DFT results

CaCd2P2 (No. 164), +2.4% biaxial strain in the (0001) plane by LDA => energy relative to the unstrained cell 11.00 meV/atom, mean in-plane stress, positive in tension 3.496 GPa
Al2PAs (No. 156), +1.2% biaxial strain in the (0001) plane by PBEsol => elastic constant C33 151.3 GPa, elastic constant C44 34.14 GPa, energy relative to the unstrained cell 3.292 meV/atom, mean in-plane stress, positive in tension 2.020 GPa, Poisson's ratio (Hill average) 0.265, longitudinal speed of sound in a polycrystal 6.513 km/s
Zr2CP (P-3m1) by PBEsol => lowest optical phonon at the zone centre (negative if imaginary) 175.7 cm⁻¹, resistivity from phonons at 300 K (in the basal plane) 83.86 μΩ cm, resistivity from phonons at 300 K (along c) 94.31 μΩ cm, electron-phonon coupling constant λ 1.270, electrons' mean free path at 300 K 2.128 nm
GeSi3 (No. 42) by HSE06 => calculated smallest direct gap 0.919 eV
In (I4/mmm), +1% biaxial strain in the (110) plane by PBE+D4 => density of states within about 0.2 eV of the Fermi level 0.446 states/eV per atom, mean Fermi velocity 14.96 10⁵ m/s, Drude plasma energy (mean over directions) 10.41 eV, resistivity times mean free path, ρλ (mean over directions) 7.266 10⁻¹⁶ Ω m², mean in-plane stress, positive in tension 0.360 GPa [observed: unstrained In (I4/mmm): plasma energy 10.9 eV (unrestricted Drude plus two-Lorentz fit)]
NaN3 (R-3m) by PBEsol => hole mass (harmonic mean over directions) 2.231 m_e, elastic constant C11 34.85 GPa, elastic constant C12 12.67 GPa, elastic constant C13 20.45 GPa, elastic constant C33 95.12 GPa
K2PdF4 (No. 123) by PBEsol => lowest optical phonon at the zone centre (negative if imaginary) 101.9 cm⁻¹
VZrTiN3 (I4mm), on the lattice of HfZrTiN3 by PBEsol => density of states within about 0.2 eV of the Fermi level 0.618 states/eV per atom, spin polarisation near the Fermi level 25.91 %, largest spin moment on one atom 0.643 μB
rock-salt ScN (Fm-3m) by PBEsol => volume 11.1 Å³ per atom [observed: volume 10.94 Å³/atom (diffraction)]
3C-GaP, at 2 GPa by PBEsol (remark: without LO-TO splitting) => top optical phonon 367 cm⁻¹ [observed: GaP (F-43m) at ambient pressure: highest zone-centre phonon 364.2 cm⁻¹ (far-infrared ellipsometry)]
ScAl2N3 (No. 156), on the lattice of GaAl2N3 by r2SCAN => calculated band gap 3.36 eV
TiSiC2 (P3m1), +1.5% uniaxial strain along [11-20] by r2SCAN => lattice constant a 3.243 Å, lattice constant c 5.108 Å, density 3.538 g/cm³, mean distance to the nearest neighbour 1.915 Å, shortest distance from Ti to its first shell of neighbours 1.973 Å, longest distance from Ti to its first shell of neighbours 2.116 Å
3C-AlN by PET-OMAD-S (machine-learned potential) => bulk modulus 194 GPa [observed: AlN (wurtzite, P63mc): bulk modulus 207.9 GPa]
L12 Pt3In (Pm-3m) by vdW-DF-C09 => volume 16.1 Å³ per atom [observed: volume 15.86 Å³/atom (diffraction)]
TaZr2NbN4 (No. 187) by LDA => energy of formation -1.83 eV per atom
alpha-MgH2 (No. 136), +0.5% uniaxial strain along [110] by GW (G0W0@PBE) => calculated band gap 5.65 eV
zinc-blende CdSe (F-43m) by PBEsol => hole mass (harmonic mean over directions) 0.124 m_e, shear modulus (Hill average) 15.36 GPa, Young's modulus (Hill average) 41.94 GPa, elastic constant C11 63.72 GPa, elastic constant C12 46.28 GPa [observed: CdSe (F-43m): Young's modulus 53 GPa (film, on GaSb (211)B substrate, nanoindentation); CdSe (P63mc): hole mass 0.6 m_e (density-of-states), shear modulus 15 GPa (polycrystal, 298 K)]
FeAs2 (No. 58) by WC => calculated smallest direct gap 0.445 eV
ZnTe (No. 216) by rSCAN => hole mass (harmonic mean over directions) 0.226 m_e [observed: hole mass 0.6 m_e (zinc blende, single value)]
CsCl-type IrAl, at 6 GPa by AM05 => volume 13.0 Å³ per atom
Ti2AlN MAX phase, +2.4% biaxial strain in the (0001) plane by PBEsol => resistivity at 300 K 20.1 μΩ cm [observed: unstrained Ti2AlN (P63/mmc): resistivity 25 μΩ cm (ceramic)]
AlBP2 (P3m1), +1% biaxial strain in the (11-20) plane by PET-OMat-S (machine-learned potential) => energy relative to the unstrained cell 2.619 meV/atom, mean in-plane stress, positive in tension 2.573 GPa
ScAlN2 (No. 156) by SevenNet-l3i5 (machine-learned potential) (remark: without LO-TO splitting) => top optical phonon 698 cm⁻¹
TaP (P-6m2) by r2SCAN => volume 15.8 Å³ per atom
zinc-blende BP (No. 216) by PBEsol => Poisson's ratio (Hill average) 0.135, Vickers hardness (empirical estimate) 24.66 GPa, longitudinal speed of sound in a polycrystal 11.35 km/s, transverse speed of sound in a polycrystal 7.372 km/s, elastic Debye temperature 1065 K [observed: Poisson's ratio 0.19, Vickers hardness 33 GPa (indentation), Debye temperature 985 K]
rock-salt ZnO (Fm-3m), at 3 GPa by HSE06@PBE => calculated band gap 2.82 eV [observed: ZnO (phase not stated): band gap 3.4 eV (intrinsic, undoped)]
zinc-blende InP, -0.75% uniaxial strain along [001] by GW (G0W0@LDA) => calculated band gap 1.23 eV [observed: unstrained InP (sphalerite, F-43m): band gap 1.35 eV (at Γ)]
NbMoN2 (P63/mmc) by r2SCAN+SOC => volume 10.4 Å³ per atom
WPtGe2 (No. 225) by r2SCAN => elastic Debye temperature 297.3 K
BaAgSF (No. 129) by LDA+U => hole mass (harmonic mean over directions) 0.721 m_e
alpha-Ti (No. 194), -2.4% biaxial strain in the (0001) plane by spline MEAM (force field) => volume 16.9 Å³ per atom [observed: unstrained Ti (P63/mmc): volume 17.66 Å³/atom (diffraction)]
TiSiO4 (No. 65) by SevenNet-l3i5 (machine-learned potential) => lowest optical phonon at the zone centre (negative if imaginary) 143.9 cm⁻¹